First-principles data

Q: What does DFT-PBE give for IrRhAl4 [I4/mmm]?
A: The density of states within about 0.4 eV of the Fermi energy is 0.364 states/eV per atom.

Task: estimate the DFT-PBE result for Si replacing Sb in AgCdSb [F-43m] (substituted fraction x = 1/8).
Answer: density of states within about 0.4 eV of the Fermi energy 0.348 states/eV per atom

Q: What does DFT (LDA) give for Cl substituting for C (next to 5 Ta) in Ta3NbC4 [P-6m2] (1 in 16)?
A: The density of states within about 0.4 eV of the Fermi energy is 0.381 states/eV per atom.

Q: What does DFT-PBE give for Mn on a lattice site in Ta [Im-3m] (dopant: Mn, 6.25%)?
A: The density of states within about 0.4 eV of the Fermi energy is 1.212 states/eV per atom.

Task: estimate the rev-vdW-DF2 result for Sn replacing Si in MnP-type PtSi (dopant: Sn, 25%).
Answer: density of states within about 0.4 eV of the Fermi energy 0.267 states/eV per atom

Q: What does DFT (LDA) give for a neutral vacancy on the Hf sublattice (site 1 of 2) in ordered Hf0.75Zr0.25N [Cm] (40-atom supercell)?
A: The density of states within about 0.4 eV of the Fermi energy is 0.269 states/eV per atom.

Q: What does DFT-PBEsol give for Ga replacing Hg in Pt3Hg [Pm-3m] (substituted fraction x = 1/8)?
A: The density of states within about 0.4 eV of the Fermi energy is 0.864 states/eV per atom.

Q: What does TPSS give for NaYAsBr [P4/mmm]?
A: The density of states within about 0.4 eV of the Fermi energy is 0.031 states/eV per atom.

Task: estimate the r²SCAN+rVV10 result for Ga substituting for Co (14-fold site) in Ru2Co3Si5 [P4/mmm] (1 in 12).
Answer: density of states within about 0.4 eV of the Fermi energy 0.426 states/eV per atom

Q: What does r²SCAN+SOC give for Au substituting for Ag in Pt2AgZn [P4/mmm] (1 in 8)?
A: The density of states within about 0.4 eV of the Fermi energy is 0.368 states/eV per atom.

Q: What does vdW-DF-C09 give for Li substituting for Ni (site 4 of 4) in MnFe2Ni9 [P4/mmm] (11.1% Li)?
A: The density of states within about 0.4 eV of the Fermi energy is 0.820 states/eV per atom, the spin polarisation of the electronic states near the Fermi level is -31.29 %, the total spin moment ms of the cell is 13.44 μ_B and the maximum site-projected spin moment is 3.245 μ_B.

Task: estimate the DFT-PBEsol result for a neutral vacancy on the Ti sublattice in Ti2BSn [P63/mmc] (32-atom supercell).
Answer: density of states within about 0.4 eV of the Fermi energy 0.529 states/eV per atom

Task: estimate the DFT-PBE result for Nb [Im-3m] (remark: doubtful).
Answer: density of states within about 0.4 eV of the Fermi energy 1.343 states/eV per atom

Task: estimate the DFT-r2SCAN result for Ge replacing Al (site 1 of 4) in Mo3Al8 [C2/m] (substituted fraction x = 1/24).
Answer: density of states within about 0.4 eV of the Fermi energy 0.189 states/eV per atom

Q: What does DFT (LDA) give for N replacing O (site 2 of 4) in CdSn5O6 [Pmm2] (dopant: N, 8.33%)?
A: The density of states within about 0.4 eV of the Fermi energy is 0.108 states/eV per atom.

Q: What does revPBE give for O substituting for N (next to 2 Hf and 4 Zr) in HfZrN2 [C2/m] (25% O)?
A: The density of states within about 0.4 eV of the Fermi energy is 0.344 states/eV per atom.

Q: What does WC give for a neutral vacancy on the Ta sublattice in Ta2NbSi6 [C222] (36-atom supercell)?
A: The density of states within about 0.4 eV of the Fermi energy is 0.295 states/eV per atom.

Q: What does DFT-PBEsol give for a neutral vacancy on the Ti sublattice in TiTaNb2N4 [P3m1] (32-atom supercell at +1.5% (0001) epitaxial strain) (remark: doubtful: the average over energy may be far from the value at the Fermi level itself, and can even change the other way)?
A: The density of states within about 0.4 eV of the Fermi energy is 0.281 states/eV per atom.

Task: estimate the vdW-DF-C09 result for a neutral Au vacancy (next to 2 Ag, 6 Au and 3 In) in Au3AgIn [P3m1] (30-atom cell) (remark: doubtful).
Answer: density of states within about 0.4 eV of the Fermi energy 0.375 states/eV per atom

Task: estimate the DFT-PBE result for Al [Fm-3m].
Answer: density of states within about 0.4 eV of the Fermi energy 0.423 states/eV per atom, direction-averaged ωp 12.48 eV and orientation-averaged ρλ product 4.998 10⁻¹⁶ Ω m²
In the lab, Al (Fm-3m) shows a plasma energy of 14.98 eV and a product of resistivity and mean free path of 7.6 10⁻¹⁶ Ω m² (single crystal, by Fuchs' model, residual resistivity against thickness).

Q: What does DFT-r2SCAN give for Nb2TiMoN4 [P-3m1]?
A: The density of states within about 0.4 eV of the Fermi energy is 0.488 states/eV per atom.

Task: estimate the DFT-r2SCAN result for a neutral vacancy on the Cu sublattice (site 2 of 3) in PtCu3Al6 [P3m1] (30-atom supercell).
Answer: density of states within about 0.4 eV of the Fermi energy 0.233 states/eV per atom

Q: What does DFT-PBEsol give for L10 CoNi [P4/mmm]?
A: The density of states within about 0.4 eV of the Fermi energy is 1.172 states/eV per atom, the spin polarisation of the electronic states near the Fermi level is -69.94 % and the maximum site-projected spin moment is 1.650 μ_B.
In the lab, CoNi (alloy, Fm-3m) shows an ordered moment of 1.8 μB (for Co, neutron diffuse scattering).

Q: What does r²SCAN+rVV10 give for ScNbRu2Si2 [Pmn21]?
A: The density of states within about 0.4 eV of the Fermi energy is 0.490 states/eV per atom.